Computed values

compound  space group  case  theory  remark  result  observed
Li7TaO6  R3  -  DD-r²SCANH  -  computed largest spacing between adjacent energy levels near the Fermi level 7.458 eV; computed energy gap between occupied and unoccupied states 7.458 eV  -
orthorhombic Na₂K₃I₅  Immm  -  GW (G₀W₀@r²SCAN)  -  computed largest spacing between adjacent energy levels near the Fermi level 5.912 eV; computed energy gap between occupied and unoccupied states 5.912 eV  -
monoclinic Ga₂In₄P₃As₃  Pm  Mg at the Ga position (next to 1 As and 3 P), 1 in 4  optB88-vdW  -  computed largest spacing between adjacent energy levels near the Fermi level 0.261 eV; computed energy gap between occupied and unoccupied states 0.000 eV  -
rhombohedral RhScSr₃O₆  R3̄c  -  MS-PBEl  -  computed largest spacing between adjacent energy levels near the Fermi level 2.912 eV; computed energy gap between occupied and unoccupied states 2.912 eV  -
rhombohedral Al₂GaInO₆  R3m  -  DD-RSH-CAM  -  computed largest spacing between adjacent energy levels near the Fermi level 5.740 eV; computed energy gap between occupied and unoccupied states 5.740 eV  -
orthorhombic AlGa₃P₃As  Pmm2  neutral Ga antisite on the As site (next to 4 Al), 32-atom cell  r²SCAN  doubtful: the moment doesn't fit the electron count, so bands are partly filled on this k-mesh  computed largest spacing between adjacent energy levels near the Fermi level 0.269 eV; computed energy gap between occupied and unoccupied states 0.000 eV  -
SrHfV2O8  C2/m  -  HSE06  -  computed largest spacing between adjacent energy levels near the Fermi level 4.695 eV; computed energy gap between occupied and unoccupied states 4.695 eV  -
Cs2AgNbS4  P-1  -  DD-PBE0  -  computed largest spacing between adjacent energy levels near the Fermi level 4.035 eV; computed energy gap between occupied and unoccupied states 4.035 eV  -
rock-salt PbTe  Fm-3m  Lu substituting for Pb, 1 in 16  r²SCAN  -  computed largest spacing between adjacent energy levels near the Fermi level 1.207 eV; computed energy gap between occupied and unoccupied states 0.000 eV  undoped PbTe (rock salt, Fm-3m): band gap 0.19 eV (4 K, earlier experiment)
rhombohedral RbCl  R3m  S at the Cl position (site 2 of 2), 12.5% S  CAM-B3LYP  doubtful  computed largest spacing between adjacent energy levels near the Fermi level 5.182 eV  undoped RbCl (rocksalt, Fm-3m): band gap 8.2 eV (80 K, direct, Γ15(3/2)-Γ1 interband threshold, optical absorption)
triclinic BiN₉  P1̄  -  rVV10  -  computed largest spacing between adjacent energy levels near the Fermi level 2.092 eV; computed energy gap between occupied and unoccupied states 2.092 eV  -
CuPN2  I-42d  Bi substituting for P, 1 in 8  r²SCAN0  -  computed largest spacing between adjacent energy levels near the Fermi level 2.502 eV; computed energy gap between occupied and unoccupied states 2.502 eV  -